Calculated properties

Q: What does rSCAN give for Ba3SrGe2O6 [P-3m1]?
A: The computed electronic band gap is 2.6 eV.

Q: What does MS0 give for Sr8RuPtO12 [No. 148] (remark: doubtful: it includes the strain energy of another functional's geometry)?
A: The formation enthalpy is -2.5 eV atom⁻¹.

Q: What does HSE give for Rb2PbBr4 [No. 12] (remark: doubtful: it relaxed to a cell whose proportions differ from the given one's by over 8%)?
A: The computed electronic band gap is 3.8 eV.

Q: What does TPSS give for VFe2Al [P4/mmm] (remark: doubtful: it includes the strain energy of another functional's geometry)?
A: The formation enthalpy is -0.4 eV atom⁻¹.

Q: What does PET-OMat-S (machine-learned potential) give for TaW2Co [No. 225] (remark: not the ground state; without LO-TO splitting)?
A: The highest-frequency Γ mode without LO–TO splitting is 199 cm-1.

Task: estimate the MACE-MPA-0 (machine-learned potential) result for Al5AsSe4 [No. 71] (remark: without LO-TO splitting).
Answer: highest-frequency Γ mode without LO–TO splitting 233 cm-1

Task: estimate the SCAN result for Zr2IrRu3 [No. 166].
Answer: computed electronic band gap 0.0 eV

Task: estimate the r²SCAN0 result for Ba4SnGe3O12 [No. 1] (+1% isotropic strain within the (001) plane).
Answer: computed smallest direct gap 5.824 eV

Task: estimate the PET-MAD-S 1.6 (machine-learned potential) result for PbCdSn2Se4 [Cccm].
Answer: V/N 27 Å³/atom

In the lab, C13H11Br2N2Sb (Cm) shows a volume of 12.23 Å³/atom (120 K, diffraction).
Task: estimate the HSE result for C13H11Br2N2Sb [No. 8].
Answer: V/N 15 Å³/atom

Q: What does r²SCAN-L give for B6O [R-3m]?
A: The computed smallest direct gap is 2.059 eV.

Q: What does DFT-LDA give for Nb3Co2Cu [P4/mmm]?
A: The near-Fermi-level density of states (DOS, window half-width ≈ 0.2 eV) is 0.984 states/eV per atom.

Q: What does v2-sregTM give for NdBiSbO4Br [No. 139] (constrained to the NdBiSbO4I lattice)?
A: The net magnetization is 0.4 Bohr magnetons per atom.

Task: estimate the r²SCAN result for LaAuZn [No. 62] (constrained to the CaAuZn lattice).
Answer: average nearest-neighbor distance 2.778 Å and average of the 16 shortest interatomic distances from the La site 3.352 Å

Q: What does PBEsol+DMFT give for Co3Ag4Cu [No. 10] (+1.5% isotropic strain within the (001) plane)?
A: The computed electronic band gap is 0.0 eV.

Task: estimate the rVV10 result for C10H6Se2 [No. 2] (P = 0.5 GPa).
Answer: effective mass of electrons 1.26 m₀

In the lab, unstrained Cu2ZnSiS4 (α, orthorhombic) shows a density of 3.94 g/cm³ (experimental density).
Q: What does r²SCAN give for stannite Cu2ZnSiS4 [No. 121] (-0.8% isotropic strain within the (110) plane)?
A: The a-axis lattice constant is 5.219 Å, the lattice parameter c is 10.40 Å, the density is 4.089 g cm⁻³, the average nearest-neighbor distance is 2.201 Å, the shortest Zn nearest-neighbour distance is 2.340 Å and the maximum first-shell Zn–neighbour separation r_max is 2.355 Å.

Q: What does PBEsol+D3 give for Rb2MgHgF6 [No. 225]?
A: The effective mass of electrons is 0.55 m₀.

Q: What does HSE give for Pd3ZnO6 [No. 65] (-1% axial strain in the [010] direction)?
A: The V/N is 11 Å³/atom.

Task: estimate the PBEsol+D3(BJ) result for Ba2CaSeO6 [No. 225].
Answer: V/N 13 Å³/atom

Task: estimate the vdW-DF3-opt2 result for C16H20S2 [P-1] (at 1 GPa).
Answer: V/N 8 Å³/atom

Q: What does r²SCAN give for In4AlN5 [No. 8] (-1.5% isotropic strain within the (001) plane)?
A: The E_strain is 4.638 meV/atom and the average in-plane stress (tensile positive) is -3.311 GPa.

Experiment gives LiCN (Pnma) a volume of 17.69 Å³/atom (diffraction).
Task: estimate the r²SCAN result for LiCN [No. 59].
Answer: V/N 12 Å³/atom

Q: What does GGA-PBEsol give for Mg4LaAl3 [No. 123] (constrained to the Mg4LaGa3 lattice)?
A: The near-Fermi-level density of states (DOS, window half-width ≈ 0.2 eV) is 0.380 states/eV per atom, the Voigt–Reuss–Hill shear modulus is 32.37 GPa, the polycrystalline Young's modulus (Hill) is 83.02 GPa, the C11 is 95.11 GPa, the C12 is 49.68 GPa and the C13 is 44.69 GPa.